{"compound": "triclinic WTi7Lu15LiO40", "space_group": "P1, #1", "method": "r2SCANh", "density [g/cm³]": 7.06}
{"compound": "Sn3O2I2", "space_group": "Pnma", "method": "r2SCAN+rVV10", "shear modulus [GPa]": 12, "Young's modulus [GPa]": 30}
{"compound": "cubic PdS2", "space_group": "Fd-3m, #227", "method": "r2SCAN+rVV10", "shear modulus [GPa]": 24, "Young's modulus [GPa]": 62}
{"compound": "trigonal Sn2Ti4N3", "space_group": "P-3m1, #164", "method": "r2SCAN", "volume [Å³/atom]": 14.0}
{"compound": "orthorhombic OsSc2(001) surface", "space_group": "Pnma, #62", "method": "r2SCAN", "surface energy [J/m2]": 1.45}
{"compound": "tetragonal Ga6TaHf", "space_group": "P4/mmm, #123", "method": "r2SCAN+rVV10", "calculated band gap [eV]": 0.00}
{"compound": "orthorhombic GaNaO2", "space_group": "Pna2_1, #33", "method": "r2SCAN+rVV10", "formation energy [eV/atom]": -2.09}
{"compound": "rhombohedral Ba4SrH4(CN2)3", "space_group": "R-3m, #166", "method": "HSEsol", "formation energy [eV/atom]": -0.77}
{"compound": "Cs2VSe3", "space_group": "C2/m", "method": "r2SCAN+rVV10", "shear modulus [GPa]": 7, "Young's modulus [GPa]": 18}
{"compound": "CsGaSb4Si2Se12", "space_group": "Cc", "method": "the study of doping limits (r2SCAN+rVV10, against HSE06's band edges)", "n-type doping limit below the conduction-band bottom [eV]": 0.84, "p-type doping limit above the valence-band top [eV]": 1.07, "lower doping limit [eV]": 0.84}
{"compound": "orthorhombic InLaSrS4", "space_group": "Pnma, #62", "method": "r2SCAN+rVV10", "bulk modulus [GPa]": 65}
{"compound": "tetragonal Ga2HgPt6Mg3(113) surface", "space_group": "P4/mmm, #123", "method": "RPBE", "adsorption energy of Cl by RPBE [eV]": -0.77}
{"compound": "hexagonal TaErHoB6(21-31) surface", "space_group": "P-6m2, #187", "method": "r2SCAN+rVV10", "surface energy [J/m2]": 2.82}
{"compound": "tetragonal Cu3PSe2S2", "space_group": "P-42_1m, #113", "method": "the study of doping limits (r2SCAN, against HSE06's band edges)", "p-type doping limit above the valence-band top [eV]": -0.79, "n-type doping limit below the conduction-band bottom [eV]": 0.90}
{"compound": "Rb2Zn2ThSe3S2", "space_group": "Cmcm", "method": "r2SCAN", "bulk modulus [GPa]": 26}
{"compound": "monoclinic Co3HgSi4O11Cl2", "space_group": "Cm, #8", "system": "scheme: MBD-FI, parts: layers", "method": "HSE06+MBD-FI (on r2SCAN+U+rVV10's structures)", "exfoliation energy in HSE06+MBD-FI [meV/Å²]": 7.0}
{"compound": "monoclinic TaNa3O4", "space_group": "C2/m, #12", "method": "r2SCAN", "shear modulus [GPa]": 50, "Young's modulus [GPa]": 124}
{"compound": "Rb3BAs2", "space_group": "Immm", "method": "r2SCAN+rVV10", "density [g/cm³]": 3.35, "energy above competing phases [meV/atom]": 19, "cohesive energy [eV/atom]": 2.97, "experiment": "Rb3BAs2 (phase not stated): density = 3.334 g/cm³ (monoclinic, calculated from X-ray cell)"}
{"compound": "Mg15PtHf16N32", "space_group": "P-4m2", "method": "r2SCANh", "formation energy [eV/atom]": -1.62}
{"compound": "tetragonal Mn5V3Si16", "space_group": "I4/mmm, #139", "method": "r2SCAN", "magnetic moment [μB/atom]": 0.00}
{"compound": "Ca3Ga2V3O12", "space_group": "Ia-3d", "method": "r2SCAN", "density [g/cm³]": 4.25, "energy above competing phases [meV/atom]": 27, "cohesive energy [eV/atom]": 5.76}
{"compound": "Ag15HgCd8Ge7BSe32", "space_group": "P1", "system": "(10-1) surface", "method": "r2SCAN", "surface energy [J/m2]": 0.29}
{"compound": "monoclinic Mg16Ge16Sb31H", "space_group": "P2, #3", "method": "HSEsol", "formation energy [eV/atom]": -0.08}
{"compound": "hexagonal Ta3Ge2C2", "space_group": "P6_3/mmc, #194", "method": "r2SCAN", "formation energy [eV/atom]": -0.41}
{"compound": "cubic Sn3Pt2Mg(221) surface", "space_group": "Pn-3m, #224", "method": "r2SCAN", "surface energy [J/m2]": 0.94}
{"compound": "tetragonal CuMn3", "space_group": "P4/nmm, #129", "method": "r2SCAN", "volume [Å³/atom]": 13.9}
{"compound": "hexagonal BaSe", "space_group": "P6_3/mmc, #194", "method": "HSE06", "volume [Å³/atom]": 36.8, "experiment": "BaSe (Fm-3m): volume = 35.94 Å³/atom (diffraction)"}
{"compound": "orthorhombic SnZr2O5", "space_group": "Pca2_1, #29", "method": "HSE06", "calculated band gap [eV]": 3.07}
{"compound": "PdHf31O64", "space_group": "Cmm2", "method": "r2SCAN", "calculated band gap [eV]": 2.26}
{"compound": "trigonal MnNi8O9", "space_group": "P-31m, #162", "method": "r2SCAN+U", "largest atomic moment [μB]": 4.18, "magnetisation [T]": 0.00, "lead of parallel spins over the best other order [meV per magnetic atom]": -101}
{"compound": "cubic Pd4La3H12", "space_group": "Im-3m, #229", "method": "r2SCAN", "formation energy [eV/atom]": -0.50}
{"compound": "Ga7AlP8", "space_group": "F-43m", "system": "(100) surface", "method": "r2SCAN", "surface energy [J/m2]": 1.25}